At the DFT-PBEsol level, HfMoN2 (P-6m2) shows an atomic volume of 10.5 Å3/atom.
At the PBE+D3(BJ) level, PtSSe (P21/m) shows an atomic volume of 18.6 Å3/atom.
According to DFT-PBEsol, Si3GeO8 (P2) has an atomic volume of 8.1 Å3/atom.
Measurements on GaTeCl (Pnnm) find a volume of 28.80 Å³/atom (diffraction). According to r2SCAN+D3(BJ)-ATM, GaTeCl (Pnnm) has an atomic volume of 29.1 Å3/atom.